According to PET-OMat-S (machine-learned potential), InGeTe3 (P21/m) has an average volume per atom of 32 A^3/atom.
At the GGA-PBEsol level, AuSnAs (C2) shows an average volume per atom of 24 A^3/atom.
At the GGA-PBEsol level, ordered NiSi0.5Ge0.5 (Fm-3m) (at 12 GPa) shows an average volume per atom of 11 A^3/atom.
At the r2SCAN meta-GGA level, Mg2MoN3 (C2/c) shows an average volume per atom of 12 A^3/atom.
According to LDA+SOC, Sr2ZrPt3Sb4 (P-4m2) (-2.4% biaxial strain in the (001) plane) has an average volume per atom of 23 A^3/atom.
According to HSE06+D3, decane (C10H22) (P-1) (at 1 GPa) has an average volume per atom of 7 A^3/atom. Experiment gives C10H22 (P-1) at ambient pressure a volume of 7.93 Å³/atom (150 K, diffraction).
At the MACE-MPA-0 (machine-learned potential) level, MgFeC2O6 (R-3) shows an average volume per atom of 10 A^3/atom.
At the GFN1-xTB (tight binding) level, WNb3S7Te (Pm) (at 3 GPa) shows an average volume per atom of 16 A^3/atom.
At the HSE06+D3 level, ordered Ga0.75Al0.25Se0.75S0.25 (P3m1) (-1.5% biaxial strain in the (0001) plane) shows an average volume per atom of 24 A^3/atom.
According to HSE06 hybrid DFT, NaCuCdS2 (P3m1) (at 6 GPa) has an average volume per atom of 18 A^3/atom.
According to GGA-PBEsol, ordered MgS0.25Se0.5Te0.25 (Ama2) has an average volume per atom of 27 A^3/atom.
At the BLYP level, NaHg2GaS4 (I-42m) shows an average volume per atom of 27 A^3/atom.
According to GGA-PBEsol, In6N4PAs (P3m1) has an average volume per atom of 19 A^3/atom.
According to GGA-PBEsol, Ga2AlN2Sb (P3m1) has an average volume per atom of 16 A^3/atom.
According to DFT-LDA, hcp Ni (P63/mmc) (-3% biaxial strain in the (10-10) plane) has an average volume per atom of 10 A^3/atom. Measurements on unstrained Ni (Fm-3m) find a volume of 10.94 Å³/atom (293 K, diffraction).
At the GGA-PBEsol level, fcc indium metal shows an average volume per atom of 26 A^3/atom. As measured, In (I4/mmm) has a volume of 26.02 Å³/atom (diffraction).
According to SevenNet-l3i5+D3(BJ) (machine-learned potential), Zn3SiS2F6 (P-3m1) has an average volume per atom of 17 A^3/atom.
According to CHGNet 0.3.0 (machine-learned potential), magnesium telluride (MgTe) (Fm-3m) (+1% uniaxial strain along [001]) has an average volume per atom of 27 A^3/atom. In experiments on unstrained MgTe (P63mc), the volume is 33.00 Å³/atom (diffraction).
At the rVV10 level, PbRuO3 (P2_1/m) shows an average volume per atom of 14 A^3/atom.
At the HISS level, Hf2NbNi4Ge4 (Immm) shows an average volume per atom of 14 A^3/atom.
According to r2SCAN+D3(BJ), C2ClNO (P-1) (at 0.5 GPa) has an average volume per atom of 16 A^3/atom.
According to PET-MAD-S 1.6 (machine-learned potential), KCdCO3F (P-6m2) (at 3 GPa) has an average volume per atom of 13 A^3/atom. In experiments on KCdCO3F (P-6m2) at ambient pressure, the volume is 14.44 Å³/atom (293 K, diffraction).
According to rev-vdW-DF2, ZrPt4S7Se3 (P3m1) (+1.6% biaxial strain in the (0001) plane) has an average volume per atom of 20 A^3/atom.
At the vdW-DF-cx level, chalcopyrite CuBSe2 (I-42d) shows an average volume per atom of 17 A^3/atom.